DFT results

PET-OMat-S (machine-learned potential) gives Ni5Pd4Fe2Mn in Pmm2, #25 ((001) in-plane biaxial strain of -1%) an average volume per atom of 13 A^3/atom.
DFT (PBEsol) predicts that TiNbPb2O6 in P4/mmm, #123 (+3.6% (110) biaxial strain, out-of-plane dimension fixed) (remark: doubtful: the k-mesh, or the interpolation on it, may be too coarse) has an electronic DOS in a window of about ±0.2 eV centered on the Fermi energy of 0.261 states/eV per atom.
DFT (PBEsol) predicts that Ge2N2O in Cmc21, #36 (+1.6% (001) biaxial strain, out-of-plane dimension fixed) has a d_max from Ge to its first coordination shell of 1.845 Å.
EAM (force field) gives titanium in Fm-3m, #225 a VRH shear modulus G of 34.02 GPa, an E_VRH of 91.52 GPa, a C11 of 119.9 GPa, a C12 of 87.81 GPa, a C44 of 55.98 GPa and a polycrystalline Poisson's ratio ν (Hill average) of 0.345. In the lab, Ti (P63/mmc) shows a shear modulus of 45 GPa (polycrystal, 298 K, commercial purity, grade 1, typical, torsion) and a Poisson's ratio of 0.32 (polycrystal, 295 K). In the lab, Ti (α, hcp, P63/mmc) shows a Young's modulus of 116 GPa (annealed).